Simulation summary

Crystal & Space group & Case & Method & Remark & Static relative permittivity & lab value \\
\hline
Sr4Se3S & Pm-3m & - & PBEsol & - & 11.9 & - \\
Cs2CaCl2I2 & I4/mmm & - & r2SCAN & - & 6.0 & - \\
SrSc2SnO6 & R3 & under 4 GPa pressure & r2SCAN & - & 14.3 & - \\
3C-SiC & F-43m & - & r2SCAN & - & 9.8 & static permittivity 9.7 (3C, 300 K) \\
ordered Cd0.2Mg0.8O & I-4m2 & +6.75% shear, axes [001] and [100] & r2SCAN & - & 6.6 & - \\
ZnY2O4 & Fd-3m & - & r2SCAN+D3(BJ) & - & 15.8 & - \\
Mg6SSe2Te3 & Pm & biaxially strained by +1.2% in the (100) plane & PBEsol & - & 7.9 & - \\
Sr6Te3S2Se & C2 & - & PBEsol & - & 13.4 & - \\
NaAuBaTeSe & P2 & - & r2SCAN & - & 11.1 & - \\
Ba2LaNbO6 & C2/m & - & r2SCAN+D3(BJ) & - & 44.4 & static permittivity 45 (Hakki-Coleman resonator) \\
CdMg2S2O & Cm & - & r2SCAN & doubtful & 8.0 & - \\
BaNiO3 & P6_3mc & +3% strain along the [11-20] axis, no transverse cell relaxation & PBEsol & doubtful & 24.6 & - \\
Cd3Zn2S3Se2 & R3m & - & PBEsol & doubtful & 10.2 & - \\
GaAlSTe2 & Cc & - & r2SCAN & - & 9.8 & - \\
CsLaS2O8 & P-3m1 & - & PBEsol & - & 7.9 & - \\
InGaScP3 & P63mc & - & PBEsol & doubtful & 14.0 & - \\